First-principles data

Task: estimate the DFT-PBEsol result for Fe₆CoPt (P4/mmm, no. 123).
Answer: lattice parameter along the a axis 4.045 angstrom, c lattice constant 5.758 angstrom, density 10.38 g/cm^3, mean nearest-neighbour (NN) spacing 2.461 angstrom, minimum distance from Pt to its nearest neighbors 2.528 angstrom and longest Pt bond length in the first coordination shell 2.528 angstrom

Q: What does DFT-PBEsol give for wurtzite InN (P63mc)?
A: The bulk elastic modulus is 136 GPa.
As measured, it has a bulk modulus of 139 GPa (wurtzite, X-ray).

Task: estimate the DFT-r2SCAN result for Heusler MnRh₂Ge.
Answer: minimum optical phonon frequency ω_min at the Γ point (imaginary modes negative) 180.8 cm-1

Task: estimate the PBE+D3(BJ) result for Sn₂S₃Se (P3m1, no. 156).
Answer: atomic volume 23.4 Å^3/atom

Task: estimate the optB88-vdW result for W2SeTe3 (P-3m1) (P-3m1 order with 20% unlike pairs).
Answer: electron effective mass m* 0.55 m0

Q: What does PET-OMat-S+D3(BJ) (machine-learned potential) give for spinel CoRh₂O₄ (at 4 GPa)?
A: The atomic volume is 10.9 Å^3/atom.

Task: estimate the DFT-PBEsol result for AuAgIn8 (C222).
Answer: E_f -0.05 eV atom⁻¹

Q: What does HSE06+D3(BJ)-ATM give for an ultrathin sheet of Sb₂TaNbS₈?
A: The calculated Eg is 0.00 eV.

Task: estimate the HSE06@PBE result for quartz-type BPO₄ (+3% biaxial strain in the (0001) plane).
Answer: calculated Eg 8.97 eV

Q: What does PET-OMat-S (machine-learned potential) give for GaAlAsSb (R3m)?
A: The atomic volume is 26.7 Å^3/atom.

Q: What does DFT-PBEsol give for AlBi₂FeO₆ (R3, no. 146)?
A: The net magnetic moment μ is 0.50 μB per atom.

Task: estimate the MACE-MPA-0 (machine-learned potential) result for NaLiCu₂Se₂ (Immm, no. 71) (remark: without LO-TO splitting).
Answer: highest-frequency Γ mode without LO–TO splitting 324 cm-1

Task: estimate the DFT-PBE result for α-ZrSi (Pnma) (+0.75% biaxial strain in the (010) plane).
Answer: average DOS within approximately ±0.2 eV of the Fermi level 0.278 states/eV per atom, strain energy 1.647 meV atom⁻¹ and half-trace of the in-plane stress tensor (compression negative) 1.935 GPa

Task: estimate the RPBE result for SrMnCoAs₂ (I4̄m2, no. 119) (-1.6% biaxial strain in the (001) plane) (remark: doubtful).
Answer: net magnetic moment μ 0.34 μB per atom

Q: What does GFN1-xTB (tight binding) give for Nb₂W₂S₇Se (Pm, no. 6)?
A: The calculated Eg is 0.00 eV.

Q: What does DFT-PBE give for Ba₂TiRuO₆ (Fm3̄m, no. 225) (+1.5% shear strain between [110] and [001])?
A: The net magnetic moment μ is 0.20 μB per atom.

Task: estimate the PET-OMat-S (machine-learned potential) result for NbSiC2 (P3m1).
Answer: Hill shear modulus 58.23 GPa, Hill Young's modulus EH 158.2 GPa, elastic tensor component C11 322.2 GPa, elastic tensor component C12 108.6 GPa, elastic tensor component C13 111.5 GPa and elastic tensor component C33 375.0 GPa

Q: What does DFT-PBEsol give for cubic BaFeO3 (Pm-3m)?
A: The atomic volume is 11.8 Å^3/atom.
Experiment gives BaFeO3 (R3m) a volume of 13.08 Å³/atom (293 K, diffraction).

Q: What does MACE-MPA-0+D3(BJ) (machine-learned potential) give for CdMg₂As₂ (P3̄m1, no. 164)?
A: The atomic volume is 21.8 Å^3/atom.

Q: What does r2SCAN+rVV10 give for Co₃Ni₂Si₁₀ (R3̄m, no. 166) (-3% uniaxial strain along [1-100], other dimensions held)?
A: The calculated Eg is 0.00 eV.

Q: What does optB86b-vdW give for rutile TiO₂ (P4₂/mnm, no. 136) (+3% biaxial strain in the (100) plane)?
A: The calculated Eg (direct) is 1.855 eV.
Experimentally, unstrained TiO2 (rutile, P42/mnm) has a smallest direct gap of 3.2 eV.

Q: What does DFT-PBEsol give for Ta₃Nb₅N₈ (P3m1, no. 156) (+1.5% uniaxial strain along [0001])?
A: The atomic volume is 10.8 Å^3/atom.

Task: estimate the DFT-PBEsol result for CoNi₄Cu₅ (P6̄m2, no. 187) (remark: doubtful).
Answer: atomic volume 10.7 Å^3/atom

Task: estimate the DFT-PBEsol result for RuCoSi4 (R-3m).
Answer: E_f -0.45 eV atom⁻¹

Task: estimate the DFT-HSE06 result for SrMnO3 (I4/mcm).
Answer: calculated Eg 1.82 eV
Experiment gives SrMnO3 (4H hexagonal perovskite, P63/mmc) a band gap of 2.5 eV (film, UV-Vis transmission).

Q: What does SevenNet-l3i5 (machine-learned potential) give for Au₄InAg (R3, no. 146) (+1% biaxial strain in the (0001) plane)?
A: The strain energy is 0.493 meV atom⁻¹ and the half-trace of the in-plane stress tensor (compression negative) is 0.414 GPa.

Q: What does GW (G₀W₀@PBE) give for MgZnSSe (P3m1, no. 156) (+3% biaxial strain in the (0001) plane)?
A: The calculated Eg (direct) is 2.664 eV.

Q: What does PET-MAD-S 1.6+D3(BJ) (machine-learned potential) give for CdV₂O₆ (Fm3̄m, no. 225)?
A: The polycrystalline P-wave velocity is 8.350 km s⁻¹, the transverse acoustic velocity vT in polycrystalline form is 4.443 km s⁻¹ and the θD from elastic constants is 660.7 K.

Task: estimate the DFT-r2SCAN result for YGa₂ (P6/mmm, no. 191) (-3% uniaxial strain along [0001]) (remark: doubtful: two programs disagree under PBEsol).
Answer: lattice parameter along the a axis 4.188 angstrom, minimum distance from Ga to its nearest neighbors 2.418 angstrom, longest Ga bond length in the first coordination shell 2.418 angstrom and ⟨ε⊥⟩ 0.391 %
Measurements on unstrained YGa2 (P6/mmm) find a = 4.2, c = 4.1 Å.

Q: What does DFT-PBEsol give for Pb2ZrTiO6 (R3m) (+1.6% biaxial strain in the (0001) plane)?
A: The lattice strain perpendicular to the (0001) planes is -1.218 %.

Q: What does DFT-PBE give for BaPtSi (P2₁3, no. 198)?
A: The average DOS within approximately ±0.4 eV of the Fermi level is 0.268 states/eV per atom.

Q: What does rev-vdW-DF2 give for W₃MoSe₇Te (P3m1, no. 156) (+3% uniaxial strain along [1-100], other dimensions held)?
A: The mean nearest-neighbour (NN) spacing is 2.565 angstrom, the minimum distance from Se to its nearest neighbors is 2.546 angstrom and the longest Se bond length in the first coordination shell is 2.575 angstrom.